Calculated properties

Within the learned potential PET-MAD, at its own relaxed structure and not DFT's, Zn5Ta2O5 (P1) is found to have an equilibrium volume predicted by a machine-learned interatomic potential of 14.41 Å³ per atom, a formation energy from a machine learning potential at its own optimized geometries of -1.669 eV atom⁻¹ and a MLIP energy above competing phases (MLIP-relaxed structures) of 135 meV/atom. Within r2SCAN+DMFT at 600 K with a fixed double counting, orthorhombic MnCoSi (double counting: fixed, kelvin: 600) is found to have a magnetic-ion contribution to the states at the poorer edge of the DMFT gap (0 if there is no gap or a wide band sets it) of 0.00 %. Measurements on MnS2 (Pa-3) find a band gap of 2.0 eV (approximate value quoted from Zhou et al.). MnS₂ (P4₂/nmc, tetragonal) (double counting: fixed, bands: r2scan, kelvin: 600) was studied in r2SCAN+DMFT at 600 K with a fixed double counting, paramagnetic, where its paramagnetic DMFT band gap equals 0.0 eV, its DMFT persistent local moment equals 1.65 Bohr magnetons and its instantaneous on-site magnetic moment m_inst (DMFT) equals 2.53 Bohr magnetons. Within r2SCAN+rVV10, orthorhombic ZnSnN₂ (Pna2₁, orthorhombic) is found to have an atomic volume of 13 Å³ per atom. Within r2SCAN, ZnIn2SiN4 (Pc) is found to have a theoretical density of 5.98 g/cm3, a signed distance to the hull of all other phases (positive above) of 160 meV/atom and a crystal binding energy relative to isolated atoms of 4.13 eV atom⁻¹. Nd₂Mn₂AlGeSi₂ (Amm2, orthorhombic) was studied in r2SCAN (remark: 4f moments left out), where its max. atomic moment equals 3.60 Bohr magnetons, its magnetisation μ_0M equals 0.00 T, its absolute spin polarisation at the Fermi level equals 0.00 % and its ferromagnetic stabilization energy relative to the lowest competing magnetic order equals -57 meV per magnetic atom. Within r2SCAN+rVV10, MoSiO₅ (P2₁, monoclinic) is found to have an atomic volume of 13 Å³ per atom. Within r2SCAN, Gd₂MgO₄ (P2₁/m, monoclinic) is found to have a formation enthalpy of -3.4 eV atom⁻¹. Within r2SCAN+rVV10, In₅BiSb₃As (R3m, rhombohedral) is found to have a total magnetic moment per atom of 0.0 μB per atom. ZrSeF₂ (I4/mmm, tetragonal) was studied in r2SCAN+rVV10, where its formation enthalpy equals -3.0 eV atom⁻¹. YScHfSe₅ (C2/m, monoclinic) was studied in r2SCAN+rVV10, where its theoretical density equals 5.71 g/cm3, its signed distance to the hull of all other phases (positive above) equals 51 meV/atom and its crystal binding energy relative to isolated atoms equals 5.43 eV atom⁻¹. Within r2SCAN, CaFe2O4-type BaGd₂O₄ is found to have a formation enthalpy of -3.5 eV atom⁻¹.